PBE0@PBE gives SiC (R3m, #160) (biaxially strained by +2% in the (111) plane) a calculated widest gap near the Fermi level of 2.754 eV and a calculated gap between filled and empty levels of 2.754 eV. In the lab, unstrained SiC (phase not stated) shows a band gap of 3.0 eV (298 K).

DFT (LDA) gives the $\mathrm{Sb_{Si}}$ defect in SiO$_2$ (Fddd, #70) (on 1 of 12 sublattice sites) a calculated widest gap near the Fermi level of 3.700 eV and a calculated gap between filled and empty levels of 0.466 eV. Experimentally, undoped SiO2 (amorphous) has a band gap of 8.9 eV (approximate).

r²SCAN+D3(BJ) predicts that wurtzite AlN (P63mc) has a calculated widest gap near the Fermi level of 4.860 eV and a calculated gap between filled and empty levels of 4.860 eV. Measurements on it find a band gap of 6.2 eV (wurtzite, 298 K).

DFT-PBEsol predicts that the $\mathrm{Mg_{In}}$ defect (site 3 of 3) in ordered InP$_{0.8}$Sb$_{0.2}$ (I$\bar{4}$m2, #119) (20% Mg substitution) has a calculated widest gap near the Fermi level of 0.406 eV and a calculated gap between filled and empty levels of 0.000 eV.

DFT (LDA) predicts that a neutral P vacancy in GaP (C2/m) (under -1% of biaxial strain in the (11-20) plane, 36-atom cell) has a calculated widest gap near the Fermi level of 0.458 eV and a calculated gap between filled and empty levels of 0.000 eV. In experiments on undoped GaP (phase not stated), the band gap is 2.24 eV (indirect, fundamental absorption edge).

HSE06@PBE gives monoclinic Na$_2$CO$_3$ a calculated widest gap near the Fermi level of 5.912 eV and a calculated gap between filled and empty levels of 5.912 eV.

hybrid DFT (HSE06) predicts that ordered In$_{0.5}$Ga$_{0.5}$Se (R3m, #160) has a calculated widest gap near the Fermi level of 1.116 eV and a calculated gap between filled and empty levels of 1.116 eV.

hybrid DFT (HSE06) gives LiZnP (F-43m) a calculated widest gap near the Fermi level of 1.888 eV and a calculated gap between filled and empty levels of 1.888 eV. In experiments on LiZnP (F-43m), the band gap is 2.04 eV (optical measurement at room temperature).

SCAN predicts that tausonite (SrTiO$_3$) has a calculated widest gap near the Fermi level of 2.357 eV and a calculated gap between filled and empty levels of 2.357 eV. In the lab, it shows a band gap of 3.25 eV (perovskite, ellipsometry).

DFT-PBE predicts that the $\mathrm{P_{Si}}$ defect (site 3 of 3) in Si$_6$C$_5$Ge (P31m, #157) (on 1 of 18 sublattice sites) has a calculated widest gap near the Fermi level of 0.682 eV and a calculated gap between filled and empty levels of 0.000 eV.

DFT-PBE predicts that the neutral $\mathrm{V_{O}}$ defect (site 4 of 10) in Lu$_4$AlNbO$_{10}$ (Cc, #9) (32-atom supercell) has a calculated widest gap near the Fermi level of 2.105 eV and a calculated gap between filled and empty levels of 0.909 eV.

HSE06@PBE predicts that InGa2Al3N6 (Cm) has a calculated widest gap near the Fermi level of 3.228 eV and a calculated gap between filled and empty levels of 3.228 eV.